DFT results

Compound, Symmetry, Functional, Remark, Result, experiment
O12Os2Sc5, C2/m, DFT-r2SCAN, -, largest atomic moment 0.69 μB; magnetisation 0.00 T; lead of parallel spins over the best other order -15 meV per magnetic atom, -
Co2TaTe2, Pnma, r2SCAN+rVV10, -, largest atomic moment 1.12 μB; magnetisation 0.00 T; size of the spin polarisation at Fermi level 0.00 %; lead of parallel spins over the best other order -19.5 meV per magnetic atom, -
Mo2O12V2W, P2_1/c, r2SCAN+rVV10, -, largest atomic moment 1.40 μB; magnetisation 0.00 T; lead of parallel spins over the best other order -2 meV per magnetic atom, -
RhSr, Pnma, DFT-r2SCAN, the magnetic order is undecided, largest atomic moment 0.28 μB; magnetisation 0.00 T; size of the spin polarisation at Fermi level 0.00 %; lead of parallel spins over the best other order -2 meV per magnetic atom, -
La4Mn3O12, C2/m, DFT-r2SCAN, -, largest atomic moment 2.43 μB; magnetisation 0.00 T; lead of parallel spins over the best other order -19 meV per magnetic atom, -
Ni (nickel), Fm-3m, DFT-r2SCAN, -, largest atomic moment 0.81 μB; magnetisation 0.82 T; size of the spin polarisation at Fermi level 76 %; lead of parallel spins over the best other order 92 meV per magnetic atom, "ordered moment = 0.6 μB (fcc, for Ni, 0 K, neutron diffraction), saturation magnetisation = 0.64 T (0 K)"
Mn2TcV3, Cmmm, DFT-r2SCAN, -, largest atomic moment 2.73 μB; magnetisation 0.05 T; size of the spin polarisation at Fermi level 27 %, -
La3O12SrTa2V2, P1, DFT-r2SCAN, -, largest atomic moment 2.01 μB; magnetisation 0.00 T; lead of parallel spins over the best other order -4 meV per magnetic atom, -
PtCr2O6, P42/mnm, DFT-r2SCAN, -, largest atomic moment 1.87 μB; magnetisation 0.52 T; size of the spin polarisation at Fermi level 100 %; lead of parallel spins over the best other order 24 meV per magnetic atom, -
Al4Fe9Ti3, P4/mmm, DFT-r2SCAN, -, largest atomic moment 2.58 μB; magnetisation 0.93 T; size of the spin polarisation at Fermi level 28 %, -
Mn4O9Sb2, P3c1, r2SCAN+U, -, largest atomic moment 4.24 μB; magnetisation 0.00 T; lead of parallel spins over the best other order -33 meV per magnetic atom, -
CoRh2Sb, I4/mmm, DFT-r2SCAN, -, largest atomic moment 2.05 μB; magnetisation 0.45 T; size of the spin polarisation at Fermi level 29 %; lead of parallel spins over the best other order 59 meV per magnetic atom, "ordered moment = 2.24 μB (tetragonal D022 Heusler, single crystal, for Co, 10 K, single-crystal neutron diffraction), saturation moment per atom = 0.65 μB (tetragonal D0_22 Heusler, single crystal, 2 K, magnetometry)"
CoNi3, R-3m, DFT-r2SCAN, -, largest atomic moment 2.02 μB; magnetisation 1.13 T; size of the spin polarisation at Fermi level 75 %; lead of parallel spins over the best other order 29 meV per magnetic atom, "Co0.25Ni0.75 (alloy, fcc, Fm-3m): saturation moment per atom = 0.876 μB (298 K); CoNi3 (Fm-3m): ordered moment = 1.9 μB (for Co, neutron diffraction)"
MgV3Ru4, Im-3m, DFT-r2SCAN, -, largest atomic moment 0.41 μB; magnetisation 0.09 T; size of the spin polarisation at Fermi level 55 %; lead of parallel spins over the best other order 4 meV per magnetic atom, -
NiO6Si2Zn, C2/c, r2SCAN+U, -, largest atomic moment 1.72 μB; magnetisation 0.00 T; lead of parallel spins over the best other order -1 meV per magnetic atom, -
MnSn3O8, P21/c, r2SCAN+rVV10, -, largest atomic moment 2.49 μB; magnetisation 0.00 T; lead of parallel spins over the best other order -16 meV per magnetic atom, -
Nb10O23, P-1, DFT-r2SCAN, the magnetic order is undecided, largest atomic moment 0.11 μB; magnetisation 0.02 T; size of the spin polarisation at Fermi level 36 %; lead of parallel spins over the best other order 2 meV per magnetic atom, -
As7Be8EuNa7O32Si, P1, DFT-r2SCAN, the magnetic order is undecided, largest atomic moment 6.71 μB; magnetisation 0.12 T; lead of parallel spins over the best other order 0.0 meV per magnetic atom, -
GdLaO6U, Imm2, DFT-r2SCAN, the magnetic order is undecided, largest atomic moment 6.87 μB; magnetisation 0.00 T; lead of parallel spins over the best other order 0.0 meV per magnetic atom, -
Co5Zn8, I-43m, DFT-r2SCAN, -, largest atomic moment 1.74 μB; magnetisation 0.00 T; size of the spin polarisation at Fermi level 0.00 %; lead of parallel spins over the best other order -29 meV per magnetic atom, -
BCaNi4, P6/mmm, DFT-PBEsol, the magnetic order is undecided, largest atomic moment 0.39 μB; magnetisation 0.08 T; size of the spin polarisation at Fermi level 26 %; lead of parallel spins over the best other order -1 meV per magnetic atom, -
Ni11O13Zn2, Immm, DFT-HSE06, -, largest atomic moment 1.69 μB; magnetisation 0.00 T; lead of parallel spins over the best other order -93 meV per magnetic atom, -
Sc3BiN, Cmcm, DFT-r2SCAN, the magnetic order is undecided, largest atomic moment 0.11 μB; magnetisation 0.04 T; size of the spin polarisation at Fermi level 24 %, -
FeB (iron monoboride), R-3m, DFT-r2SCAN, -, largest atomic moment 2.47 μB; magnetisation 0.00 T; size of the spin polarisation at Fermi level 0.00 %; lead of parallel spins over the best other order -70 meV per magnetic atom, "FeB (Pnma): ordered moment = 1.1 μB (for Fe, 4 K, magnetisation), saturation moment per atom = 0.56 μB (extrapolated to 0 K)"